WIn8 (I4/mmm) by rev-vdW-DF2 => D(E) averaged from about 0.2 eV below to about 0.2 eV above EF 0.646 states/eV per atom
Sb2Se3 (P-3m1) by rev-vdW-DF2 => theoretical energy gap 0.00 eV [measured: Sb2Se3 (Pnma): band gap 1.2 eV (300 K)]
CuAl6 (C2/m), at 10 GPa by r²SCAN => cell volume per atom 13.9 A^3/atom
MgHg2Zn3Te6 (P3m1), -2.4% biaxial strain in the (10-10) plane by HSEsol => theoretical energy gap 1.03 eV
Fe3Al (Fm-3m), +1% biaxial strain in the (111) plane by EAM (force field) => cell volume per atom 12.7 A^3/atom
Pd5Ag (C2/m), -1% biaxial strain in the (001) plane by PET-OMat-S (machine-learned potential) => cell volume per atom 15.5 A^3/atom
brookite TiO2 (Pbca) by CHGNet 0.3.0 (machine-learned potential) => cell volume per atom 11.0 A^3/atom [measured: volume 10.72 Å³/atom (diffraction)]
Li2TeF6 (P-31m), P-31m order with 33% unlike pairs by r2SCAN+D3(BJ) (remark: doubtful: it includes the strain energy of another functional's geometry) => enthalpy of formation -2.16 eV/atom
Mn6Fe3Co2Ni (Cm), +1% biaxial strain in the (001) plane by MEAM (force field) => E(ε) − E(0) 1.422 meV/atom, direction-averaged in-plane stress σip (positive for tension) 1.875 GPa
VTe3 (Cmcm), at 0.5 GPa by rev-vdW-DF2 => cell volume per atom 24.3 A^3/atom
Tl4MnSnF12 (R-3m), +0.5% biaxial strain in the (0001) plane by r²SCAN => magnetization M 0.17 μB/atom
ScMo2B6 (P6/mmm) by PBEsol => C33 408.1 GPa, C44 210.3 GPa, VRH Poisson's ratio 0.207, speed of sound (longitudinal, polycrystalline) 9.371 km s⁻¹, polycrystalline shear wave velocity 5.697 km s⁻¹, Debye characteristic temperature from elastic data 906.6 K
Pb4SSe2Te (R3m), R3m order with 10% unlike pairs by PBEsol => enthalpy of formation -0.49 eV/atom
VNiSi (P-62m) by rSCAN (remark: not the ground state; doubtful: it includes the strain energy of another functional's geometry) => energy per atom referenced to the Pnma structure -0.32 meV/atom
Ti4TaGe5 (P4/mmm) by r²SCAN => theoretical energy gap 0.00 eV
LuSiO (R-3m) by r²SCAN => ρ 7.478 g/cc, average nearest-neighbor distance 2.261 Å, length of lattice vector a 3.717 Å, unit-cell parameter c 24.39 Å, mean distance d_avg of the 4 nearest atoms from the Lu site 2.222 Å